KAgCdS2 in P2/c
functional: r²SCAN
lowest optical phonon at the zone centre (negative if imaginary): 33.36 cm⁻¹
mean electronic relative permittivity: 4.453
long-wavelength refractive index (mean over directions): 2.110

ordered Ga0.8Al0.2N in I-4
functional: LDA
remark: doubtful: it includes the strain energy of another functional's geometry
energy of formation: -1.15 eV/atom

GeSi3 in Pmmn, +3% biaxial strain in the (001) plane, other dimensions held
functional: GFN1-xTB (tight binding)
energy relative to the unstrained cell: 20.25 meV/atom
mean in-plane stress, positive in tension: 4.310 GPa

In4As3Sb in R3m
functional: r²SCAN
volume: 30.1 Å³/atom

CuGaW2O8 in C2/c
functional: MACE-MPA-0 (machine-learned potential)
highest zone-centre vibration of the computed cell: 780.8 cm⁻¹

ordered Ga0.5Al0.5N in P4/mmm, at 6 GPa
functional: HSE
remark: without LO-TO splitting
top optical phonon: 700 cm-1

CdAl2S4 in R-3m
functional: r²SCAN+rVV10
remark: doubtful: it includes the strain energy of another functional's geometry
energy of formation: -1.12 eV/atom

IrRe3 in Pm-3m
functional: r²SCAN
computed band gap: 0.00 eV

potassium tantalate (KTaO3) in Pm-3m, +3.6% shear strain between [001] and [110]
functional: r²SCAN
mean electronic relative permittivity: 4.919
long-wavelength refractive index (mean over directions): 2.218
experiment: unstrained KTaO3 (Pm-3m): electronic permittivity 4.3 (single crystal, infrared reflectivity), refractive index 2.229 (single crystal, at 633 nm)

PdAuCoSn2 in P3m1
functional: r²SCAN
density: 11.03 g/cm³
mean distance to the nearest neighbour: 2.649 Å
lattice constant a: 4.349 Å
lattice constant c: 5.512 Å
mean distance from the Co site to its 11 nearest neighbours: 2.781 Å

BaAs2P in C2/m
functional: MACE-MPA-0 (machine-learned potential)
energy of formation: -0.63 eV/atom

Li2ZnSiS4 in Pmn21
functional: r²SCAN+D4
computed smallest direct gap: 3.407 eV

ZrNi5As in P4/mmm, on the lattice of ZrPd5As
functional: r²SCAN
phonon-limited resistivity at 300 K: 73.6 μΩ cm

orthorhombic tin monosulfide in Pnma, +1% biaxial strain in the (100) plane
functional: GGA-PBEsol
remark: doubtful: it relaxed to a cell whose proportions differ from the given one's by over 8%
energy relative to the unstrained cell: 1.255 meV/atom
mean in-plane stress, positive in tension: 0.845 GPa

WPt2Ni2 in C2/m
functional: LDA
remark: doubtful: it includes the strain energy of another functional's geometry
energy of formation: -0.25 eV/atom

ZnSiSb2 in I-42d, +1% biaxial strain in the (100) plane, other dimensions held
functional: GGA-PBEsol
computed band gap: 0.46 eV

Ti4CN2 in I4/mmm
functional: PET-OMat-S (machine-learned potential)
volume: 11.1 Å³/atom

Ti6Ga2C in P4/mmm
functional: PET-MAD-S 1.6 (machine-learned potential)
energy of formation: -0.56 eV/atom

InSb3SeTe5 in R3m
functional: LDA
volume: 29.5 Å³/atom

Ge3Si7 in R3m, +1.5% biaxial strain in the (0001) plane
functional: Tersoff (force field)
volume: 21.2 Å³/atom

BaLaRh2Ge2 in P4mm
functional: HSE12s
remark: doubtful: it relaxed to a cell whose proportions differ from the given one's by over 8%
volume: 25.7 Å³/atom

Hf2SSeTe2 in P3m1
functional: rVV10
lowest optical phonon at the zone centre (negative if imaginary): 20.17 cm⁻¹

Ca3Ag2Ga in Cmmm
functional: GGA-PBEsol
lowest optical phonon at the zone centre (negative if imaginary): 29.04 cm⁻¹

BaCaIrAgN in Imma, +0.5% biaxial strain in the (001) plane
functional: GGA-PBEsol
remark: without LO-TO splitting
top optical phonon: 855 cm-1